First-principles data

According to PBEsol, AsGaN2 (P3m1) (on the lattice of InGaN2) (remark: without LO-TO splitting) has a maximum zone-center phonon frequency (no LO-TO splitting) of 518 cm⁻¹. At the LDA level, Ba2HfPbO6 (P4/mmm) shows a heat of formation of -2.95 eV per atom. At the r2SCAN+rVV10 level, ordered PbS0.25Se0.75 (P4/mmm) shows a theoretical density of 8.026 g/cm³, a mean nearest-neighbour distance of 3.025 Å, a lattice parameter a of 4.311 Å, a c-axis length of 12.22 Å and a shortest Pb–X distance (X any atom) of 2.994 Å. According to PET-OMAD-S (machine-learned potential), VMo2TaC4 (R3m) (-1.5% biaxial strain in the (10-10) plane) has a total energy per atom referenced to zero strain of 7.522 meV per atom and an average in-plane stress (tensile positive) of -8.111 GPa. At the r2SCAN level, CsCl-type TiFe shows a V/N of 12.7 Å³ per atom. When it is measured, the volume is 13.18 Å³/atom (diffraction). At the SCAN level, ScNbSe3 (R-3) shows a calculated E_gap of 0.00 eV. According to r2SCAN, HfGeSi2O8 (P3m1) (at 4.5 GPa) has a volume change of -3.367 %. At the Stillinger-Weber (force field) level, wurtzite zinc monosulfide (+1.5% uniaxial strain along [1-100]) shows a total energy per atom referenced to zero strain of 0.801 meV per atom and a uniaxial stress σ (positive in tension) of 0.887 GPa. At the LDA level, TiSiN2O (Cc) shows a lowest zone-centre optic mode frequency (negative when imaginary) of 141.0 cm⁻¹. According to r2SCAN, K2PtC2 (P-3m1) (+3% uniaxial strain along [11-20]) (remark: doubtful) has a CBM effective mass of 0.26 m₀. At the mBJ level, SbNbO4 (Cmmm) shows a calculated smallest valence-to-conduction band gap at the same k-point of 0.749 eV. Measurements on SbNbO4 (Pna21) find a band gap of 3.1 eV (powder). At the PBE level, TaVO5 (I4mm) (on the lattice of TaNbO5) (remark: doubtful: the gap is so narrow that the bands may be crossed or inverted) shows a calculated smallest valence-to-conduction band gap at the same k-point of 0.095 eV.